First-principles data

compound & space group & case & measured & theory & result \\
\hline
orthorhombic antimony sulfobromide & Pnma & S-site As, substitution level 1/8 & - & PBE+D3(BJ) & cell length a 8.249 angstrom; lattice parameter b 3.930 angstrom; unit-cell parameter c 9.703 angstrom; average of the 3 shortest interatomic distances from the doping site 2.728 angstrom; volumetric strain based on volume per atom 0.610 % \\
Cu3Sn4O12 & Im-3 & Ge substituting for Sn, 25% Ge & - & r²SCAN & cell length a 7.489 angstrom; average of the 6 shortest interatomic distances from the doping site 1.922 angstrom; volumetric strain based on volume per atom -4.355 % \\
tetragonal Cr1 N4 Ti3 & P4/mmm & N-site B (next to 6 Ti), substitution level 1/16 & - & r²SCAN & cell length a 2.999 angstrom; unit-cell parameter c 8.459 angstrom; average of the 6 shortest interatomic distances from the doping site 2.126 angstrom; volumetric strain based on volume per atom 1.103 % \\
BaSrMg2 & - & (010) film, about 8 Å thick (on the ordered crystal's own axes) & - & GGA-PBE & cell length a 6.201 angstrom; lattice parameter b 13.39 angstrom; average distance from each atom to its closest neighbor 3.290 angstrom; thickness d from the bottommost to the topmost atom 6.301 angstrom \\
GaAl5N6 & P31m & C substituting for N (site 2 of 3), 5.56% C & - & GGA-PBE & cell length a 5.476 angstrom; unit-cell parameter c 5.049 angstrom; average of the 4 shortest interatomic distances from the doping site 1.970 angstrom; volumetric strain based on volume per atom 0.998 % \\
ThRhSi3 & I4mm & - & - & r²SCAN & cell length a 4.261 angstrom; unit-cell parameter c 9.667 angstrom \\
In2GaP2Bi & P3m1 & Se substituting for P (next to 1 Ga and 3 In), under -1% of biaxial strain in the (0001) plane (on the ordered crystal's own axes), 12.5% Se & - & GGA-PBEsol & cell length a 4.213 angstrom; unit-cell parameter c 10.64 angstrom; average of the 4 shortest interatomic distances from the doping site 2.676 angstrom; volumetric strain based on volume per atom 1.339 % \\
rhombohedral scandium mononitride & R$\bar{3}$m & N-site O, 25% O-doped, under +2% (111) epitaxial strain & - & GGA-PBE & cell length a 3.259 angstrom; unit-cell parameter c 7.689 angstrom; average of the 6 shortest interatomic distances from the doping site 2.276 angstrom; volumetric strain based on volume per atom -0.667 % \\
zinc blende aluminium phosphide & - & Al-site Hg, substitution level 1/16 & - & GGA-PBE & cell length a 5.529 angstrom; average of the 4 shortest interatomic distances from the doping site 2.541 angstrom; volumetric strain based on volume per atom 1.276 % \\
Pt4SeS7 & - & sheet & - & GGA-PBE & cell length a 7.186 angstrom; thickness d from the bottommost to the topmost atom 2.659 angstrom \\
trigonal ordered GaSe$_{0.25}$S$_{0.75}$ & P3m1 & S-site Cl (site 2 of 3), substitution level 1/12 & - & PBE+D3(BJ) & cell length a 3.666 angstrom; unit-cell parameter c 15.56 angstrom; average of the 3 shortest interatomic distances from the doping site 2.594 angstrom; volumetric strain based on volume per atom 0.652 % \\
Sc2 Se1 Te2 & - & nanosheet & - & GGA-PBEsol & cell length a 3.997 angstrom; thickness d from the bottommost to the topmost atom 6.643 angstrom \\
NaMgAs & P4/nmm & under -2.4% of biaxial strain in the (001) plane & unstrained NaMgAs (P4/nmm): a = 4.417, c = 7.13 Å (diffraction) & GGA-PBE & cell length a 4.313 angstrom; unit-cell parameter c 7.281 angstrom \\
monoclinic ordered InGa$_{0.5}$Al$_{0.5}$Se$_{3}$ & Cm & - & - & PBE+D3(BJ) & cell length a 13.99 angstrom; lattice parameter b 3.834 angstrom; unit-cell parameter c 12.07 angstrom; crystal density 4.983 g/cm^3; average distance from each atom to its closest neighbor 2.501 angstrom; β angle of the conventional unit cell 124.5 deg \\
rhombohedral Bi1 In3 O6 & R3 & - & - & GGA-PBE & cell length a 5.715 angstrom; unit-cell parameter c 14.99 angstrom \\
InTaS2Se2 & P21/c & As substituting for S, 6.25% As & - & GGA-PBEsol & cell length a 6.299 angstrom; lattice parameter b 6.364 angstrom; unit-cell parameter c 6.395 angstrom; average of the 3 shortest interatomic distances from the doping site 2.599 angstrom; volumetric strain based on volume per atom 0.652 % \\
tetragonal Bi1 Lu1 Ni1 & I$\bar{4}$m2 & Bi-site Te, -1% (001) epitaxial strain, dopant fraction 1/8 & - & GGA-PBEsol & cell length a 4.413 angstrom; unit-cell parameter c 6.327 angstrom; average of the 4 shortest interatomic distances from the doping site 2.664 angstrom; volumetric strain based on volume per atom -0.307 % \\
cubic C3 Ge1 Si4 & P$\bar{4}$3m & Ge-site N, 12.5% N-doped & - & GGA-PBE & cell length a 4.640 angstrom; average of the 4 shortest interatomic distances from the doping site 1.954 angstrom; volumetric strain based on volume per atom -2.809 % \\
hexagonal ordered KBeAs$_{0.5}$P$_{0.5}$ & P$\bar{6}$m2 & As-site Ge, substitution level 1/4 & - & GGA-PBEsol & cell length a 3.794 angstrom; unit-cell parameter c 10.34 angstrom; average of the 3 shortest interatomic distances from the doping site 2.216 angstrom; volumetric strain based on volume per atom 0.700 % \\
tetragonal indium monotelluride & I4/mmm & Te-site P, 6.25% P-doped, under +1% (001) epitaxial strain & - & LDA & cell length a 4.341 angstrom; unit-cell parameter c 6.027 angstrom; average of the 6 shortest interatomic distances from the doping site 2.812 angstrom; volumetric strain based on volume per atom -0.753 % \\
Ga3AlN4 & P3m1 & under +3% of biaxial strain in the (0001) plane & - & GGA-PBEsol & cell length a 3.260 angstrom; unit-cell parameter c 10.13 angstrom \\
monoclinic Hf1 Mg1 O7 Si2 & C2 & Mg-site Au, substitution level 1/4 & - & GGA-PBE & cell length a 6.692 angstrom; lattice parameter b 8.542 angstrom; unit-cell parameter c 4.766 angstrom; average of the 6 shortest interatomic distances from the doping site 2.445 angstrom; volumetric strain based on volume per atom 2.131 % \\
Mo3TlTe3 & P63/m & - & a = 9.428, c = 4.583 Å (Tl2Mo6Se6 type, single crystal, X-ray diffraction) & GGA-PBEsol & cell length a 9.428 angstrom; unit-cell parameter c 4.553 angstrom; crystal density 8.291 g/cm^3; average distance from each atom to its closest neighbor 2.837 angstrom; shortest nearest-neighbor distance 2.629 angstrom \\
tetragonal Ga1 In2 Sb3 & I$\bar{4}$m2 & Ga-site Cd, substitution level 1/5 & - & GGA-PBE & cell length a 4.615 angstrom; unit-cell parameter c 19.53 angstrom; average of the 4 shortest interatomic distances from the doping site 2.857 angstrom; volumetric strain based on volume per atom 0.835 % \\
orthorhombic Cd1 Cu2 Sn1 Te4 & Fmm2 & - & Cd1 Cu2 Sn1 Te4 (tetragonal, I-42m): density 6.1318 g/cm³ (calculated from lattice parameters, X-ray diffraction) & GGA-PBEsol & cell length a 8.769 angstrom; lattice parameter b 8.778 angstrom; unit-cell parameter c 12.27 angstrom; crystal density 6.107 g/cm^3; average distance from each atom to its closest neighbor 2.619 angstrom; average bond length from Te to its 4 closest atoms 2.683 angstrom \\
monoclinic ordered Cd$_{0.8}$Zn$_{0.2}$S$_{0.6}$Se$_{0.4}$ & Cm & S-site P (site 1 of 3), substitution level 1/9 & - & r²SCAN & cell length a 7.161 angstrom; lattice parameter b 4.137 angstrom; unit-cell parameter c 17.41 angstrom; average of the 4 shortest interatomic distances from the doping site 2.495 angstrom; volumetric strain based on volume per atom -0.160 % \\
trigonal Ge2 Sc2 Te5 & P$\bar{3}$m1 & - & - & rVV10 & cell length a 4.235 angstrom; unit-cell parameter c 17.25 angstrom \\
rhombohedral Cl1 Mg2 P1 & R3m & Cl-site S, substitution level 1/7 & - & GGA-PBE & cell length a 4.212 angstrom; unit-cell parameter c 20.17 angstrom; average of the 4 shortest interatomic distances from the doping site 2.498 angstrom; volumetric strain based on volume per atom -0.686 % \\
trigonal ordered SnS$_{1.25}$Se$_{0.75}$ & P3m1 & Se-site Br (site 3 of 3), 16.7% Br-doped & - & PBE+D3(BJ) & cell length a 3.733 angstrom; unit-cell parameter c 23.79 angstrom; average of the 3 shortest interatomic distances from the doping site 2.950 angstrom; volumetric strain based on volume per atom 1.266 % \\
NaCl-type protactinium nitride & - & Pa-site Y, substitution level 1/27 & - & r²SCAN & cell length a 4.941 angstrom; average of the 6 shortest interatomic distances from the doping site 2.463 angstrom; volumetric strain based on volume per atom -0.237 % \\
tetragonal In1 Lu2 Pd2 & P4/mbm & - & - & GGA-PBEsol & cell length a 7.547 angstrom; unit-cell parameter c 3.574 angstrom \\
2H-MoTe2 & P63/mmc & Fe substituting for Mo, under -2% of biaxial strain in the (0001) plane, 1 in 8 & - & rev-vdW-DF2 & cell length a 3.463 angstrom; unit-cell parameter c 14.16 angstrom; average of the 6 shortest interatomic distances from the doping site 2.651 angstrom; volumetric strain based on volume per atom -0.379 % \\